First-principles data

| Compound | Symmetry | Case | Method | Remark | Result | measured |
|---|---|---|---|---|---|---|
| intermetallic CoCuAl₂ | P4/mmm, no. 123 | - | PBEsol | - | lattice parameter along the a axis 2.853 Å; cell parameter along the c axis 5.926 Å | - |
| strontium hafnium antimonide (SrHfSb₄) | Aem2, no. 39 | - | PBE | - | lattice parameter along the a axis 18.80 Å; lattice parameter b 6.105 Å; cell parameter along the c axis 6.048 Å | - |
| rhombohedral LaCrO₃ | - | Liᵢ⁰, 30-site supercell | vdW-DF | doubtful | net μ_spin per cell 0.149 Bohr magnetons; highest spin magnetic moment among all atomic sites 2.746 Bohr magnetons | - |
| MoSeTe | P3m1, no. 156 | freestanding sheet, 2L | PBEsol | - | calculated direct gap E_g,dir 1.311 eV | - |
| Th₂SiGeO₈ | I4̄m2, no. 119 | - | LDA | - | electron effective mass 0.68 m0 | - |
| indium aluminum gallium oxide (In₂AlGaO₆) | Cm, no. 8 | - | PBE+D3(BJ) | doubtful | harmonic average of the effective mass of holes over crystal directions 3.445 m0 | - |
| zinc-blende Sn₀.₅Si₀.₅ | - | Ge(Sn), 1/16 substitution | PBEsol0 | - | calculated width of the largest electronic gap close to E_F 1.511 eV; calculated occupied-unoccupied gap 1.511 eV | - |
| ordered In₀.₆₂₅Al₀.₃₇₅P | R3m, no. 160 | V(In)⁰ (site 3 of 5), 48-site supercell | PBEsol | - | mean outward displacement of first-shell atoms from the defect site -0.358 Å; maximum atomic displacement in the host lattice 0.405 Å | - |
| 2H-VS₂ | - | freestanding sheet, thickness 1 layer | LDA | doubtful | E_f -1.1 eV per atom | - |
| AlIn₃P₂Sb₂ | Cm, no. 8 | - | PET-MAD-S 1.6 (machine-learned potential) | - | E_f -0.3 eV per atom | - |
| intermetallic Co₂PtAl(100) surface | I4/mmm, no. 139 | film thickness 3.6 Å | PBEsol | - | vacuum work function 4.7 eV | - |
| ordered Bi₂Se₁.₅Te₁.₅ | Cm, no. 8 | Se(Bi)⁰ (site 1 of 4), 30-site supercell | rVV10 | - | calculated occupied-unoccupied gap 0.000 eV | - |
| ordered InSe₀.₅S₀.₅ | P3̄m1, no. 164 | freestanding sheet, 3L | PBE | doubtful | ionization energy 6.0 eV | - |
| MnP-type CoP(001) surface | - | film thickness 10.9 Å | PBEsol | - | mean density of states in a window of roughly ±0.2 eV centred on E_F 0.406 states/eV per atom | - |
| MoPtS₃Se | Pm, no. 6 | freestanding sheet, thickness 1 layer | optB88-vdW | doubtful | electron affinity (EA) 5.5 eV | - |
| lithium tantalum niobium oxide (Li₄TaNb₃O₁₂) | R3, no. 146 | - | PBE | - | calculated band gap 3.5 eV | LiNb0.75Ta0.25O3 (alloy, R3c): band gap 4.1 eV (diffuse reflectance) |
| indium gallium aluminum phosphide (InGa₃Al₂P₆) | R3, no. 146 | - | HSE06 | - | calculated width of the largest electronic gap close to E_F 2.250 eV; calculated occupied-unoccupied gap 2.250 eV | - |
| intermetallic PtAl | - | slab model of the (001) surface, ≈10-Å-thick layer | PBE | - | vacuum work function 4.5 eV | - |
| Sb₂SeTe₂ | Pm, no. 6 | freestanding sheet, thickness 1 layer | PBE+D3(BJ) | - | E_f -0.1 eV per atom | - |
| TlF-I | P4/nmm, no. 129 | freestanding sheet, thickness 1 layer | LDA | - | ionization energy 6.0 eV | - |
| intermetallic WSn₂(0001) surface | P6₂22, no. 180 | film thickness 12.5 Å | PBEsol | doubtful: it includes the strain energy of another functional's geometry | specific surface energy 1.1 J m⁻² | - |
| lithium lead oxide (Li₂PbO₃) | C2/c, no. 15 | - | r²SCAN | doubtful: it includes the strain energy of another functional's geometry | E_f -1.6 eV per atom | - |
| Sb₂PS₂ | C2/m, no. 12 | - | PBEsol | - | E_f -0.2 eV per atom | - |
| HfZr5Au2Ag | Fmm2 | (100) surface, 4.6 Å film | LDA | - | vacuum work function 3.5 eV | - |